{"compound": "Ti2O3", "space_group": "R-3m", "method": "PBE", "volume per atom [Å³ per atom]": 23.5, "experiment": "Ti2O3 (R-3c): volume 10.53 Å³/atom (diffraction)"}
{"compound": "ordered Si0.5Sn0.5", "space_group": "#225", "method": "WC", "volume per atom [Å³ per atom]": 21.8}
{"compound": "arsenic triiodide", "space_group": "#148", "method": "PBE+D3(BJ)", "ΔE_f [eV atom⁻¹]": -0.52, "experiment": "formation enthalpy -58.2 kJ/mol (D0_5, trigonal, 298 K)"}
{"compound": "Fe5Mn2", "space_group": "#166", "method": "MACE-MPA-0 (machine-learned potential)", "frequency of the lowest Γ-point optical mode (negative values denote imaginary frequencies) [cm⁻¹]": 35.27}
{"compound": "CuCoFe2", "space_group": "#10", "method": "LDA", "volume per atom [Å³ per atom]": 10.8}
{"compound": "FeRuBi2O6", "space_group": "#146", "method": "PBE", "volume per atom [Å³ per atom]": 12.8}
{"compound": "CuAu-ordered Ga0.5Al0.5N", "system": "-1.5% axial strain in the [001] direction", "method": "revTPSS", "volume per atom [Å³ per atom]": 11.0}
{"compound": "AgFe3", "space_group": "#221", "method": "WC", "density of states within about 0.2 eV of the Fermi energy [states/eV per atom]": 1.005, "spin polarization ratio near the Fermi energy [%]": -57.51, "maximum atom-resolved spin moment [μ_B]": 2.519}
{"compound": "rock-salt InN", "space_group": "Fm-3m", "method": "PBE", "volume per atom [Å³ per atom]": 13.1, "experiment": "InN (P63mc): volume 15.39 Å³/atom (diffraction)"}
{"compound": "1T-vanadium diselenide", "method": "PBE", "total magnetic moment per atom [μB per atom]": 0.26}
{"compound": "AlGa3P3Sb", "space_group": "#25", "method": "LDA", "a-axis lattice constant [Å]": 3.931, "lattice parameter b [Å]": 3.934, "lattice parameter c [Å]": 11.16, "D_calc [g/cc]": 4.340, "mean NN distance [Å]": 2.387}
{"compound": "rubidium chloride", "space_group": "#221", "system": "biaxial ε_∥ = -1.2%, (110) plane", "method": "PBEsol", "remark": "without LO-TO splitting", "top zone-centre optical mode [cm⁻¹]": 114, "experiment": "RbCl (Fm-3m): highest zone-centre phonon 118 cm⁻¹ (film, far-infrared transmission)"}
{"compound": "HfZrN2", "space_group": "P4/mmm", "method": "PBE", "density of states within about 0.2 eV of the Fermi energy [states/eV per atom]": 0.311, "average v_F [10⁵ m/s]": 10.13, "G_H [GPa]": 156.7, "E_Hill [GPa]": 391.6, "second-order elastic constant C11 [GPa]": 465.4, "second-order elastic constant C12 [GPa]": 214.3}
{"compound": "InGaPSb", "space_group": "R3m", "method": "PBEsol", "a-axis lattice constant [Å]": 4.229, "lattice parameter c [Å]": 41.81, "D_calc [g/cc]": 5.190, "mean NN distance [Å]": 2.516, "shortest bond length from P to its first coordination sphere [Å]": 2.360, "largest P–ligand distance in the first coordination shell [Å]": 2.575}
{"compound": "TiO2", "space_group": "P3221", "system": "+0.8% biaxial strain in the (0001) plane", "method": "PBEsol", "energy relative to the unstrained structure [meV per atom]": 0.428, "mean biaxial stress (tension positive) [GPa]": 0.544}
{"compound": "CoCuAl5", "space_group": "Cm", "method": "PBEsol", "ΔE_f [eV atom⁻¹]": -0.21}